DFT results

According to SevenNet-0 (machine-learned potential), tetragonal LiLa$_{2}$CuO$_{2}$S$_{2}$ (P$\bar{4}$m2) has a lowest zone-center optical phonon frequency (negative if imaginary) of 61.92 cm-1.
At the PET-MAD-S 1.6 (machine-learned potential) level, PdAg (C2/m) shows a lowest zone-center optical phonon frequency (negative if imaginary) of 80.05 cm-1.
At the GGA-PBEsol level, orthorhombic Li$_{2}$SnSe$_{3}$ (Imm2) shows an average volume per atom of 25.1 Å³ per atom. As measured, Li2SnSe3 (Cc) has a volume of 25.08 Å³/atom (173 K, diffraction).
At the GGA-PBEsol level, orthorhombic Au$_{2}$CdSiS$_{4}$ (Pmn2$_{1}$) shows a theoretical VBM–CBM gap of 1.26 eV.
At the r2SCAN+SOC level, cubic Nb$_{6}$IrAl (Pm$\bar{3}$) shows a formation enthalpy of -0.39 eV/atom.
At the HSE level, half-Heusler HfPtGe (+3.6% uniaxial strain along [001], other dimensions held) shows a theoretical VBM–CBM gap of 1.35 eV.
At the r²SCAN level, hexagonal BaPt$_{3}$Ni$_{2}$ (P6/mmm) shows a mass density of 13.33 g/cm3, a mean nearest-neighbour (NN) spacing of 2.658 Å, an a of 5.488 Å, a length of lattice vector c of 4.012 Å and a mean bond length between the Ni site and its 6 nearest neighbours of 2.556 Å.
At the LAK level, WSi (P213) (on the lattice of CrSi) shows a DOS near E$_{F}$ (about ±0.2 eV) of 0.441 states/eV per atom.
At the r²SCAN level, tetragonal ordered Mg$_{0.6}$Zn$_{0.4}$Te (I$\bar{4}$m2) (+1.5% uniaxial strain along [001]) shows a theoretical min. direct gap of 2.223 eV.
According to GGA-PBEsol, monoclinic LuTaS$_{4}$ (P2/c) (remark: doubtful) has a static relative permittivity of 24.4.
According to HSE, CoAgNi4Ga2 (I4/mmm) has a DOS near E$_{F}$ (about ±0.4 eV) of 0.284 states/eV per atom, a spin polarization around the Fermi energy of -24.81 %, a Γ-point frequency of the computational cell's topmost phonon branch of 284.8 cm-1, a largest on-site spin moment of 2.020 Bohr magnetons and a CoNi$_{2}$Ga–AgNi$_{2}$Ga mixing energy (P4/mmm endmembers as reference) of 30.79 meV per atom.
According to PET-OMAD-S (machine-learned potential), orthorhombic TiVC (Pmn2$_{1}$) has a bulk modulus B$_{0}$ of 185 GPa.
According to HSE, rhombohedral ZnPb$_{4}$S$_{2}$Te$_{3}$ (R3m) has a theoretical min. direct gap of 1.317 eV.
According to rVV10, orthorhombic Sc$_{4}$Se$_{3}$SCl$_{4}$ (Fmm2) (-2% biaxial strain in the (001) plane) has a strain energy E$_{s}$ of 7.993 meV per atom and an average in-plane stress (tensile positive) of -2.686 GPa.
According to r2SCAN+rVV10, rhombohedral BaIrNiCu (R3m) (+0.8% biaxial strain in the (0001) plane) has a DOS near E$_{F}$ (about ±0.2 eV) of 0.534 states/eV per atom, a strain energy E$_{s}$ of 2.484 meV per atom and an average in-plane stress (tensile positive) of 2.369 GPa.
According to MACE-MPA-0 (machine-learned potential), orthorhombic silicon carbide (Ama2) has an average volume per atom of 11.0 Å³ per atom. Measurements on SiC (R3m) find a volume of 10.36 Å³/atom (diffraction).